Q: What does DFT-PBEsol give for 10H-SiC [P3m1] (under uniaxial strain of -2.4% in the [0001] direction)?
A: The average volume per atom is 10.2 A^3/atom.
When unstrained SiC (P3m1) is measured, the volume is 10.34 Å³/atom (diffraction).

Q: What does PBEsol+D3(BJ) give for Al [Fm-3m]?
A: The average volume per atom is 15.6 A^3/atom.
As measured, it has a volume of 16.60 Å³/atom (diffraction).

Task: estimate the rigid-ion Morse (force field) result for cubic perovskite BaZrO3 (under uniaxial strain of -1% in the [111] direction).
Answer: average volume per atom 14.7 A^3/atom
In experiments on unstrained BaZrO3 (Pm-3m), the volume is 14.73 Å³/atom (diffraction).

Q: What does DFT-PBE give for K2ReF4Cl2 [P4/mmm] (P = 1.5 GPa)?
A: The average volume per atom is 20.3 A^3/atom.

Q: What does PET-OMat-S (machine-learned potential) give for SbBN2 [R3m]?
A: The average volume per atom is 10.8 A^3/atom.

Task: estimate the PET-OMAD-S+D3(BJ) (machine-learned potential) result for CdPSe3 [R-3] (-2% biaxial strain in the (0001) plane).
Answer: average volume per atom 22.0 A^3/atom

Task: estimate the PBE+D3(BJ) result for Be2PI [P3m1].
Answer: average volume per atom 19.7 A^3/atom

Task: estimate the PET-OMAD-S+D3(BJ) (machine-learned potential) result for ordered Ge0.5Si0.5O2 [Cmmm].
Answer: average volume per atom 8.5 A^3/atom

Task: estimate the SevenNet-0+D3(BJ) (machine-learned potential) result for Sb2CO5 [Imm2] (P = 3 GPa).
Answer: average volume per atom 12.5 A^3/atom

Q: What does revTPSS give for TiMn2 [P63/mmc]?
A: The average volume per atom is 12.2 A^3/atom.
Measurements on it find a volume of 13.38 Å³/atom (diffraction).

Q: What does PET-OMat-S (machine-learned potential) give for Cd2SnSe2Te [P3m1] (at 6 GPa)?
A: The average volume per atom is 24.2 A^3/atom.

Q: What does rigid-ion Morse (force field) give for polar orthorhombic ZrO2?
A: The average volume per atom is 11.4 A^3/atom.
In the lab, it shows a volume of 11.28 Å³/atom (diffraction).